DD-r2SCANH with spin-orbit coupling predicts that monoclinic GaTe (C2/m) (on the r2SCAN+rVV10 structure) has a calculated band-gap energy of 1.8 eV. When it is measured, the band gap is 1.66 eV (298 K). OFR2 predicts that monoclinic copper germanium sulfide (Cc) has a calculated band-gap energy of 0.2 eV. Experimentally, it has a band gap of 1.65 eV (powder, 295 K, quantum-efficiency edge). B3LYP predicts that UO (Fm-3m) has a calculated band-gap energy of 0.0 eV. GGA-PBEsol predicts that Cu2CoSnS4 (I-42m) has a calculated band-gap energy of 0.0 eV. G0W0@r2SCAN, plus r2SCAN's shift by spin-orbit coupling gives K3NaSn3Se8 (P4/nbm) (on the r2SCAN+rVV10 structure) a calculated band-gap energy of 2.9 eV. Experiment gives K3NaSn3Se8 (tetragonal) a band gap of 2.2 eV. B3LYP predicts that Zn2In2S5 (R3m) has a calculated band-gap energy of 0.7 eV. In the lab, it shows a band gap of 2.5 eV (IIIa, 300 K, direct, E perpendicular to c, reflection). r2SCAN with spin-orbit coupling gives Cu2ZnGeSe4 (I-4) (on the r2SCAN structure) a calculated band-gap energy of 0.3 eV. As measured, it has a band gap of 1.38 eV (powder, diffuse reflectance). PBEsol-1/2 gives scheelite-type strontium molybdate (I41/a) (r2SCAN-optimized structure) a calculated band-gap energy of 5.0 eV.